DFT results

We ran rVV10 on Ge3Bi2Te6 in R3m (at 2 GPa) and found that its DOS within ~0.4 eV of EF is 0.256 states/eV per atom.

We ran PBEsol on KCO2H in Cmcm (-1% biaxial strain in the (100) plane) and found that its absorption edge at α = 10 μm⁻¹ is 5.585 eV, its spectral reflectance at 589 nm is 5.644 %, its n at 589 nm is 1.623, its optical extinction coefficient at a wavelength of 589 nm is 0.000, its n at 193 nm is 1.471 and its optical extinction coefficient at a wavelength of 193 nm is 0.684.

When MgCd2ZnSe4 in P-42m is calculated with PBEsol, the C13 is 46.96 GPa, the C33 is 65.92 GPa, the C44 is 25.42 GPa, the νH is 0.352, the longitudinal sound velocity vl (polycrystalline) is 3.933 km/s and the transverse elastic wave velocity in the polycrystal is 1.877 km/s.

When Ti₄CuAl₅ in P4/mmm is calculated with MACE-MPA-0 (machine-learned potential), the lowest zone-center optical phonon frequency (negative if imaginary) is 78.79 cm⁻¹.

We ran SevenNet-l3i5 (machine-learned potential) on Ti₄MnMoNi₂ in P4/mmm and found that its G_VRH is 43.24 GPa, its VRH Young's modulus is 120.1 GPa, its C11 is 240.0 GPa, its C12 is 156.7 GPa, its C13 is 147.5 GPa and its C33 is 229.7 GPa.

When NbPt₂Co in P4/mmm is calculated with LDA, the enthalpy of formation is -0.5 eV atom⁻¹.

When In in I4/mmm is calculated with r2SCAN, the DOS within ~0.2 eV of EF is 0.409 states/eV per atom and the average electron speed at the Fermi level is 16.07 10⁵ m/s.

In the lab, unstrained LiCrO2 (R-3m) shows a volume of 8.76 Å³/atom (diffraction). We ran r2SCAN on layered LiCrO₂ (-0.8% uniaxial strain along [0001]) (remark: not the ground state) and found that its volume is 9 Å3/atom.

We ran PBEsol on Co3Ga2Ge in Cmmm (spins alternating (001) planes) and found that its calculated E_gap is 0.0 eV.

When TaRhCoPt in Pmmm (+0.5% uniaxial strain along [001]) is calculated with PBEsol, the a-axis lattice constant is 3.730 Å, the cell parameter along the b axis is 3.817 Å, the c lattice constant is 3.883 Å, the ρ_calc is 16.16 g cm⁻³, the average nearest-neighbor distance ⟨dNN⟩ is 2.668 Å and the shortest Ta–neighbor distance in the first coordination shell is 2.668 Å.

We ran HSE06 on MgCdHg₂Se₄ in P3m1 (-3% biaxial strain in the (0001) plane, other dimensions held) and found that its calculated E_gap is 0.6 eV.

When Fe₄PtNi in P6/mmm (+2% biaxial strain in the (0001) plane) is calculated with PBEsol, the volume is 12 Å3/atom.

When Ta₄FeCu₃ in Pmmm is calculated with PBEsol, the magnetization M is 0.1 μB per atom.

We ran PBEsol on Hf₅Ir₄Co in P4/mmm (remark: not the ground state) and found that its magnetization M is 0.1 μB per atom.

When Ag2Ga2SeTe3 in Fmm2 is calculated with PET-MAD-S 1.6 (machine-learned potential), the volume is 25 Å3/atom.

When HfCuPb in Pnma is calculated with r2SCAN, the spectral reflectance at 589 nm is 51.41 %, the n at 589 nm is 3.478, the n at 193 nm is 1.314 and the optical extinction coefficient at a wavelength of 193 nm is 2.598.

When Sr₃Fe₂CuO₈ in Pmmm is calculated with r2SCAN, the enthalpy of formation is -2.2 eV atom⁻¹.

When RbNaNiO2 in C2/m is calculated with PBE+U, the a-axis lattice constant is 12.16 Å, the cell parameter along the b axis is 3.401 Å, the c lattice constant is 8.908 Å and the conventional-cell β is 111.2 deg.

We ran PET-OMat-S (machine-learned potential) on La₂Ru₃CoZn₄ in P-4m2 and found that its volume is 19 Å3/atom.

We ran EAM (force field) on Ti₂CoCuAl₄ in R-3m (-1% biaxial strain in the (11-20) plane) and found that its energy relative to the unstrained structure is 0.819 meV atom⁻¹ and its average of the two in-plane principal stresses (tension taken as positive) is -0.800 GPa.

In experiments on TiOF (rutile, P42/mnm), the density is 4.22 g/cm³ (X-ray density, X-ray cell). We ran r2SCAN on TiOF in P4₁2₁2 and found that its a-axis lattice constant is 4.833 Å, its c lattice constant is 5.892 Å, its ρ_calc is 3.999 g cm⁻³ and its average nearest-neighbor distance ⟨dNN⟩ is 1.930 Å.

We ran PBEsol on MnPdN₂ in I-42d and found that its DOS within ~0.2 eV of EF is 0.747 states/eV per atom.

When Hf₂MnNi₂ in Immm is calculated with SCAN, the magnetization M is 0.7 μB per atom.

Experiment gives unstrained Ti2GaN (hexagonal, P63/mmc) a = 3 Å and a density of 5.73 g/cm³ (from lattice parameters). When Ti₂GaN MAX phase (+0.75% uniaxial strain along [0001]) is calculated with r2SCAN, the a-axis lattice constant is 2.991 Å, the c lattice constant is 13.35 Å, the ρ_calc is 5.761 g cm⁻³, the average nearest-neighbor distance ⟨dNN⟩ is 2.255 Å, the shortest N–neighbor distance in the first coordination shell is 2.081 Å and the maximum first-shell N–neighbour separation r_max is 2.081 Å.

When Cu₂CoCl₄ in I-42m is calculated with MACE-MPA-0 (machine-learned potential), the C44 is 12.90 GPa, the νH is 0.310, the longitudinal sound velocity vl (polycrystalline) is 2.821 km/s, the transverse elastic wave velocity in the polycrystal is 1.480 km/s and the Debye temperature (elastic) is 175.0 K.

We ran PBE0 on LuVNO in P4/mmm and found that its highest spin moment of any atom is 2.511 μB.

We ran HLE16 on CdZn₇S₅Se₃ in P3m1 and found that its conduction-band effective mass is 0.26 m₀.

When CS₂ in Cmce (at 2 GPa) is calculated with GW (G0W0 from r2SCAN), the calculated E_gap is 4.9 eV.

We ran r2SCAN on Zr2ScFe2Cu in I4mm (+3.6% biaxial strain in the (110) plane, other dimensions held) and found that its average nearest-neighbor distance ⟨dNN⟩ is 2.764 Å, its shortest Sc–neighbor distance in the first coordination shell is 2.777 Å and its maximum first-shell Sc–neighbour separation r_max is 3.678 Å.

When In₂CuMnS₄ in Pmm2 is calculated with LDA, the DOS within ~0.4 eV of EF is 0.421 states/eV per atom, the spin polarization near EF is -72.64 % and the highest spin moment of any atom is 3.838 μB.

When PdNi₂Si₂ in I4/mmm (at 4 GPa) is calculated with r2SCAN, the spectral reflectance at 589 nm is 58.38 %, the n at 589 nm is 3.000, the optical extinction coefficient at a wavelength of 589 nm is 3.582, the n at 193 nm is 1.721 and the optical extinction coefficient at a wavelength of 193 nm is 2.002.

We ran GAM on FePtPd₃Cu₃ in Pmm2 and found that its magnetization M is 0.5 μB per atom.